Calculated properties

* antiperovskite PbCa3O: PBEsol theoretical Eg 0.0 eV
* InBP2(11-20) surface in P3m1, d_slab = 5.5 Å: PBE density of states within about 0.2 eV of the Fermi energy 0.305 states/eV per atom
* InGaP2 in P3m1, (11-20) surface, 6.1 Å film: PET-OMat-S (machine-learned potential) surface formation energy 0.6 J m⁻²
* MoTaS3Se in P3m1, S_Ta^{0}, 24-atom supercell, referenced to the pure elements: PBEsol (remark: doubtful: it includes the strain energy of another functional's geometry) ΔEf 4.3 eV
* wurtzite ZnTe(10-10) surface in P63mc, d_slab = 7.4 Å: PBEsol electron affinity 3.4 eV [experiment: ZnTe (F-43m): electron affinity 3.5 eV (approximate value)]
* Sc3Ga2N5 in C2/m: HSEsol theoretical Eg 2.2 eV
* 2H-SnS2 in P-3m1, sheet, 1 monolayer: r2SCAN+D3(BJ) (remark: doubtful: it includes the strain energy of another functional's geometry) E_form -0.5 eV atom⁻¹
* AlB2-type ZrB2, B_i^{0}, 24 atoms/cell: r2SCAN largest host-atom relaxation distance 0.705 Å
* ZrHf3N4(010) surface in C2/m, d_slab = 8.0 Å: LDA WF 3.2 eV
* PbSi2Ge3(100) surface in I-4m2, d_slab = 6.2 Å: LDA WF 4.5 eV
* HfO2 in P42/nmc: PBE0@PBE theoretical largest energy gap near the Fermi level 7.206 eV, theoretical ε(lowest unoccupied) − ε(highest occupied) 7.206 eV [experiment: HfO2 (monoclinic, P21/c): band gap 5.8 eV]
* Cu2Co(001) surface in I4/mmm, d_slab = 5.5 Å: LDA (remark: doubtful: it includes the strain energy of another functional's geometry) surface formation energy 2.0 J m⁻²
* IrO2 in P42/mnm: LDA density of states within about 0.2 eV of the Fermi energy 0.447 states/eV per atom
* rocksalt ZnO, V_Zn^{0}, oxygen-rich, 54 atoms/cell: r2SCAN ΔEf 1.4 eV
* Al4PAsSb2(11-20) surface in R3m, d_slab = 6.3 Å: PBE ionisation energy 5.1 eV
* CaF2-type NiSi2: PBEsol atomic volume 13 Å³/atom [experiment: volume 13.17 Å³/atom (diffraction)]
* Pb3CuZr5 in P63/mcm, Ni_Cu, 1 out of 4: SevenNet-0 (machine-learned potential) substitution energy -0.4 eV
* MoWS4 in P-6m2: LDA theoretical largest energy gap near the Fermi level 0.871 eV, theoretical ε(lowest unoccupied) − ε(highest occupied) 0.871 eV [experiment: MoWS4 (alloy, P63/mmc): band gap 1.4 eV (photoluminescence at ambient conditions)]
* C, sheet: r2SCAN WF 4.3 eV
* GaAl2InO6 in Cm: PBE (remark: doubtful: it includes the strain energy of another functional's geometry) E_form -2.3 eV atom⁻¹
* ZnS, (10-10) film, ~10 Å thick: PBEsol electron affinity 3.7 eV
* zincblende AlN(110) surface, d_slab = 9.3 Å: WC theoretical Eg 2.6 eV [experiment: bulk AlN (zinc blende, F-43m): band gap 5.34 eV (indirect)]
* GeSi2 in Cm, Ge_Si^{0} (site 2 of 8), silicon-rich, 24 atoms/cell: r2SCAN ΔEf 0.0 eV
* PdTiSi2(100) surface in Pmn21, d_slab = 5.9 Å: WC density of states within about 0.2 eV of the Fermi energy 0.661 states/eV per atom
* 2H-SiC(10-10) surface in P63mc, 10.7 Å thick hydrogen-passivated film: HSE06@PBE theoretical Eg^dir 4.030 eV [experiment: bulk SiC (cubic, F-43m): smallest direct gap 6.0 eV (300 K)]
* Mo in Im-3m: PBEsol density of states within about 0.4 eV of the Fermi energy 0.647 states/eV per atom
* Ga3TlGe4Te4 in Cm, sheet, 1 monolayer: PBE+D3(BJ) cleavage energy 0.4 J m⁻²
* Bi2Pb2Te5 in Cm: HSE06@PBE theoretical Eg 0.4 eV
* MoW3Te8 in Pmm2, Br_Te (site 3 of 4), 1 out of 16: PBE+D3(BJ) theoretical ε(lowest unoccupied) − ε(highest occupied) 0.000 eV
* Bi2Sb4Se2Te7, sheet: PBE (remark: doubtful) ionisation energy 5.2 eV
* rock-salt ZrN in Fm-3m, neutral N vacancy, 32-atom cell: PBE average outward movement of the atoms coordinating the defect site 0.044 Å, largest host-atom relaxation distance 0.044 Å
* GaIn5As6 in P-4m2: r2SCAN lattice parameter along the a axis 4.288 Å, c lattice constant 17.97 Å